GGA-PBEsol run on KTlAl2F8 (Cmmm), (001) biaxial strain, ε = +1% finished: lattice constant a = 7.250 Å, lattice constant b = 7.250 Å, lattice constant c = 6.228 Å, density = 4.559 g/cm³, mean distance to the nearest neighbour = 1.984 Å, shortest distance from K to its first shell of neighbours = 2.891 Å
GGA-PBEsol run on ZrTi2MoN4 (R3m) finished: lattice constant a = 3.049 Å, lattice constant c = 29.95 Å, density = 7.001 g/cm³, mean distance to the nearest neighbour = 2.137 Å, shortest distance from N to its first shell of neighbours = 2.102 Å, longest distance from N to its first shell of neighbours = 2.235 Å
DFT-LDA run on Zr2GeSiO8 (I-4) finished: lattice constant a = 4.768 Å, lattice constant c = 10.38 Å, density = 5.786 g/cm³, mean distance to the nearest neighbour = 1.784 Å
GGA-PBEsol run on Zn3InAlO6 (R3m), pressurized to 7.5 GPa finished: lattice constant a = 3.240 Å, lattice constant c = 41.20 Å, density = 5.772 g/cm³, mean distance to the nearest neighbour = 1.945 Å, shortest distance from O to its first shell of neighbours = 1.895 Å, longest distance from O to its first shell of neighbours = 2.124 Å
GGA-PBEsol run on MgSiO3 (R3c), -2.4% uniaxial strain along [1-100] finished: lattice constant a = 4.767 Å, lattice constant c = 12.49 Å, density = 4.006 g/cm³, mean distance to the nearest neighbour = 1.798 Å, shortest distance from Si to its first shell of neighbours = 1.748 Å, longest distance from Si to its first shell of neighbours = 1.876 Å [measured: unstrained MgSiO3 (enstatite, Pbca): density = 3.19 g/cm³ (initial density before shock)]
GGA-PBEsol run on arsenopyrite-type RuSbS, +1.5% strain applied along the [010] axis finished: lattice constant a = 6.152 Å, lattice constant b = 6.199 Å, lattice constant c = 6.160 Å, density = 7.749 g/cm³, mean distance to the nearest neighbour = 2.407 Å, shortest distance from Ru to its first shell of neighbours = 2.313 Å [measured: unstrained RuSbS (arsenopyrite type, P21/c): density = 7.76 g/cm³ (298 K, X-ray density)]
GGA-PBEsol run on lithium iron(III) pyrophosphate (LiFeP2O7) (P21) finished: lattice constant a = 4.860 Å, lattice constant b = 8.113 Å, lattice constant c = 6.994 Å, density = 3.018 g/cm³, mean distance to the nearest neighbour = 1.607 Å, β of the conventional cell = 109.1 ° [measured: a = 4.823, b = 8.081, c = 6.942 Å (powder, diffraction, on the paper's own axes)]
rev-vdW-DF2 run on ordered GeS0.25Te0.75 (Pm), -1% strain applied along the [001] axis finished: lattice constant a = 4.311 Å, lattice constant b = 4.114 Å, lattice constant c = 11.79 Å, density = 5.608 g/cm³, mean distance to the nearest neighbour = 2.719 Å, shortest distance from S to its first shell of neighbours = 2.507 Å
GGA-PBEsol run on MnFe4Co3 (Pm), -1% uniaxial strain along [001] finished: lattice constant a = 4.866 Å, lattice constant b = 3.983 Å, lattice constant c = 4.823 Å, density = 8.568 g/cm³, mean distance to the nearest neighbour = 2.408 Å, shortest distance from Mn to its first shell of neighbours = 2.405 Å
PBE+U run on Cs3CrF7 (P4/mbm) finished: lattice constant a = 8.647 Å, lattice constant c = 6.266 Å [measured: a = 8.39, c = 6.247 Å (K3SiF7 type)]
GGA-PBE run on Mg6SiSnGe (Imm2), +2.4% biaxial strain in the (010) plane finished: lattice constant a = 4.735 Å, lattice constant b = 6.454 Å, lattice constant c = 14.15 Å, density = 2.806 g/cm³, mean distance to the nearest neighbour = 2.815 Å, shortest distance from Ge to its first shell of neighbours = 2.817 Å
GGA-PBEsol run on ordered W0.5Mo0.5Si2 (C2/m), (001) biaxial strain, ε = -1% finished: lattice constant a = 8.361 Å, lattice constant b = 3.163 Å, lattice constant c = 6.409 Å, density = 8.285 g/cm³, mean distance to the nearest neighbour = 2.573 Å, shortest distance from W to its first shell of neighbours = 2.587 Å